DFT results

According to MACE-MPA-0 (machine-learned potential), Pb2Zn2S3Te (space group Pm, no. 6) (remark: without LO-TO splitting) has an ω_max(Γ) of 286 cm^-1.
According to PET-MAD-S 1.6 (machine-learned potential), AuIn (space group I4_1/amd, no. 141) (remark: without LO-TO splitting) has an ω_max(Γ) of 142 cm^-1.
According to HSE06, Ba2IrZnN (space group P4/mmm, no. 123) (+1% uniaxial strain along [110]) (remark: without LO-TO splitting) has an ω_max(Γ) of 795 cm^-1.
According to r2SCAN, In2AlBAs4 (space group Amm2) (at 2 GPa) (remark: without LO-TO splitting) has an ω_max(Γ) of 538 cm^-1.
At the HSE03 level, ScAl2 (space group P6/mmm, no. 191) (remark: without LO-TO splitting) shows an ω_max(Γ) of 369 cm^-1.
According to r2SCAN, Rh4NiAu (space group P4/mmm, no. 123) (remark: without LO-TO splitting) has an ω_max(Γ) of 242 cm^-1.
At the MACE-MPA-0 (machine-learned potential) level, MgIn (space group P4/mmm) (remark: without LO-TO splitting) shows an ω_max(Γ) of 178 cm^-1.
According to MACE-MPA-0 (machine-learned potential), Ag2CdGeSe2Te2 (space group Fmm2) (remark: without LO-TO splitting) has an ω_max(Γ) of 205 cm^-1.
According to PET-OMAD-S (machine-learned potential), zinc-blende AlAs (space group F-43m) (at 6 GPa) (remark: without LO-TO splitting) has an ω_max(Γ) of 384 cm^-1. Experimentally, AlAs (zinc blende, F-43m) at ambient pressure has a highest zone-centre phonon of 363 cm⁻¹ (Raman).
At the PET-OMAD-S (machine-learned potential) level, MgPb3S2Se2 (space group Pmm2, no. 25) (remark: without LO-TO splitting) shows an ω_max(Γ) of 204 cm^-1.
According to r2SCAN+D3(BJ)-ATM, LN-type ZnSnO3 (+2.25% uniaxial strain along [0001]) (remark: without LO-TO splitting) has an ω_max(Γ) of 697 cm^-1.
At the r2SCAN level, Mg2Sn3 (space group R-3m, no. 166) (on the lattice of Mg2In3) (remark: without LO-TO splitting) shows an ω_max(Γ) of 244 cm^-1.
At the MACE-MPA-0 (machine-learned potential) level, WMo4C5 (space group P-6m2) (remark: without LO-TO splitting) shows an ω_max(Γ) of 627 cm^-1.
At the PET-OMat-S (machine-learned potential) level, CaS2 (space group I4/mcm, no. 140) (remark: without LO-TO splitting) shows an ω_max(Γ) of 472 cm^-1.
At the r2SCAN level, HfSi2 (space group Cmcm, no. 63) (on the lattice of NbSi2) (remark: without LO-TO splitting) shows an ω_max(Γ) of 505 cm^-1.
At the r2SCAN level, Sc2Se3 (space group R-3) (remark: without LO-TO splitting) shows an ω_max(Γ) of 312 cm^-1.
According to rev-vdW-DF2, BN (space group P-6m2, no. 187) (remark: without LO-TO splitting) has an ω_max(Γ) of 1345 cm^-1. Measurements on BN (hexagonal, P63/mmc) find a highest zone-centre phonon of 1370 cm⁻¹ (Lorentz oscillator parameters from literature infrared data).
According to PBEsol, Hf4N (space group Pm-3m) (remark: without LO-TO splitting) has an ω_max(Γ) of 508 cm^-1.
At the r2SCAN level, Au2HgGeTe4 (space group I-42m, no. 121) (remark: without LO-TO splitting) shows an ω_max(Γ) of 206 cm^-1.
According to HSE06, ramsdellite-type TiO2 (remark: without LO-TO splitting) has an ω_max(Γ) of 873 cm^-1. As measured, TiO2 (rutile, P42/mnm) has a highest zone-centre phonon of 826 cm⁻¹ (Raman-active B2g mode).
At the rVV10 level, As2Se3 (space group P-3m1, no. 164) (remark: without LO-TO splitting) shows an ω_max(Γ) of 235 cm^-1.
At the HSE06 level, ZnRhCuSi (space group F-43m, no. 216) (remark: without LO-TO splitting) shows an ω_max(Γ) of 257 cm^-1.
According to PBEsol, MgHg2SSe2 (space group Cmc2_1, no. 36) (remark: without LO-TO splitting) has an ω_max(Γ) of 347 cm^-1.
At the MACE-MPA-0 (machine-learned potential) level, BeHg2ZnTe4 (space group R3m, no. 160) (+1.2% biaxial strain in the (10-10) plane) (remark: without LO-TO splitting) shows an ω_max(Γ) of 452 cm^-1.